Calculated properties

- tetragonal WCo3Al2 intermetallic [#123], (110) surface plane, slab thickness = 7.7 Å: LDA (remark: doubtful: it includes the strain energy of another functional's geometry) surface energy 2.94 J/m²
- triclinic Hf4Mn2Fe3Co3 intermetallic [#2]: MACE-MPA-0 (machine-learned potential) volume 14.0 Å³ per atom
- rhombohedral vanadium ruthenium cobalt silicide VRuCoSi3 [#160]: OFR2 density of states within about 0.4 eV of the Fermi level 0.589 states/eV per atom
- Ca8Mg2Rh intermetallic, (001)-oriented film, thickness t ≈ 13 Å (ordered-cell indices): r2SCAN work function 2.92 eV
- monoclinic Cd3AsI3 [#6], Al atom occupying a Cd lattice site (site 3 of 3), 1 in every 12 substituted: r2SCAN theoretical widest gap near the Fermi level 1.513 eV, theoretical gap between filled and empty levels 0.000 eV
- monoclinic Cd8Te3Se4S [#8]: Stillinger-Weber (force field) bulk modulus 50 GPa
- Sc2InN3 [Cmcm], (001) surface, 6.8 Å film: r2SCAN surface energy 1.19 J/m²
- orthorhombic In4As3Sb [#25], neutral Li at an interstitial site, relative to the pure elements, supercell of 32 atoms: WC (remark: doubtful: it includes the strain energy of another functional's geometry) defect formation energy -0.71 eV
- monoclinic K2MoO2S2 [#15]: r2SCAN+rVV10 volume 22.4 Å³ per atom
- tetragonal RhPd2Cu9 intermetallic [#123], neutral Rh monovacancy, relative to the pure elements, supercell of 48 atoms: r2SCAN defect formation energy 1.04 eV
- triclinic W2Sn2TeS7 [#1]: rVV10 density 5.689 g/cm³, mean distance to the nearest neighbour 2.500 Å, lattice constant a 6.414 Å, lattice constant b 6.799 Å, lattice constant c 7.507 Å, mean distance from Te to its nearest neighbour 2.841 Å
- trigonal Hg2Zn2SeTe3 [#156]: PET-OMAD-S (machine-learned potential) elastic constant C44 14.04 GPa, Poisson's ratio (Hill average) 0.336, longitudinal speed of sound in a polycrystal 3.145 km/s, transverse speed of sound in a polycrystal 1.562 km/s, elastic Debye temperature 168.3 K
- hexagonal francium manganese bromide FrMnBr3 [#194]: HSE06 (remark: not the ground state) theoretical band gap 3.60 eV
- orthorhombic mercury zinc sulfide HgZn2S3 [#36], (110) surface plane, slab thickness = 7.6 Å: PBEsol surface energy 0.35 J/m²
- cubic tantalum titanium carbide TaTi3C4 [#221]: r2SCAN lattice constant a 4.366 Å
- monoclinic cadmium manganese oxide Cd2Mn3O8 [#12]: r2SCAN (remark: not the ground state) volume 11.2 Å³ per atom [experiment: volume = 11.22 Å³/atom (diffraction)]
- tetragonal Pt2PdZn4 intermetallic [#139]: r2SCAN+SOC density of states within about 0.4 eV of the Fermi level 0.267 states/eV per atom
- Ba2BiNbO6 [I4/m], neutral Nb-on-Bi antisite, 40-atom cell, from the pure elements: MACE-MPA-0 (machine-learned potential) defect formation energy -3.00 eV
- monoclinic vanadium cadmium bromide V2CdBr6 [#12]: rev-vdW-DF2 (remark: doubtful) hole mass (harmonic mean over directions) 4.500 m_e
- RbCrI3 [C2/m], (100) surface, 13.6 Å film: r2SCAN (remark: doubtful: the cell's symmetry or starting geometry may have kept it from a lower structure) surface energy 0.13 J/m²
- NbRh [P21/m], (010) surface, 11.4 Å film: PBEsol surface energy 2.52 J/m²
- 3C-SiC [F-43m], Cd substituting for Si, 1 in 27: PBEsol+D3(BJ) (remark: doubtful: the moment doesn't fit the electron count, so bands are partly filled on this k-mesh) theoretical widest gap near the Fermi level 0.645 eV, theoretical gap between filled and empty levels 0.000 eV [experiment: undoped SiC (3C, F-43m): band gap = 2.4 eV (300 K)]
- Zr3Ir2PdAl3 [P-62m]: MACE-MPA-0 (machine-learned potential) shear modulus (Hill average) 47.85 GPa, Young's modulus (Hill average) 130.6 GPa, elastic constant C11 235.6 GPa, elastic constant C12 114.0 GPa, elastic constant C13 151.5 GPa, elastic constant C33 160.6 GPa
- triclinic strontium chromium nitride Sr2CrN3 [#2], (001) surface plane, slab thickness = 12.1 Å: HISS theoretical band gap 2.79 eV